Simulation summary

Task: estimate the HSE06@PBE result for an isolated sheet of Hf2Sn2TeS3Se4 (strained +2% along both in-plane axes).
Answer: theoretical Eg 0.90 eV

Q: What does DFT-PBE give for cubic perovskite SrFeO3 [Pm-3m]?
A: The near-Fermi-level density of states (DOS, window half-width ≈ 0.2 eV) is 0.216 states/eV per atom, the spin polarization ratio near the Fermi energy is -23.68 %, the maximum site-projected spin moment is 2.779 μB, the G_Hill is 93.11 GPa, the Young's modulus E in the Hill approximation is 231.2 GPa and the C11 is 253.3 GPa.
Experimentally, SrFeO3 (Pm-3m) has an ordered moment of 2.7 μB (cubic perovskite, for Fe, 77 K, stoichiometric, helical order).

Task: estimate the DFT (r2SCAN) result for ZrRu6Si6 [P6/mmm] (remark: doubtful).
Answer: magnetization M 0.16 μB per atom

Q: What does DFT-PBEsol give for W3Ge2Si4 [Fmm2]?
A: The distance from tungsten to the furthest atom in its first coordination sphere is 2.704 Å.

Task: estimate the PET-OMat-S (machine-learned potential) result for NbW2Ge3Si3 [I4mm].
Answer: cell volume per atom 14.9 A^3/atom

Q: What does GFN1-xTB (tight binding) give for CuPt-ordered InGaP2 [R3m] (at 1.5 GPa) (remark: without LO-TO splitting)?
A: The top zone-centre optical mode is 354 1/cm.
Measurements on InGaP2 (alloy, F-43m) at ambient pressure find a highest zone-centre phonon of 372 cm⁻¹ (infrared transmission).

Task: estimate the MACE-MPA-0 (machine-learned potential) result for Hf8Al2C3N3 [P-3m1].
Answer: cell volume per atom 14.0 A^3/atom

Task: estimate the r²SCAN+rVV10 result for FePdSi4 [R-3m].
Answer: theoretical Eg 0.00 eV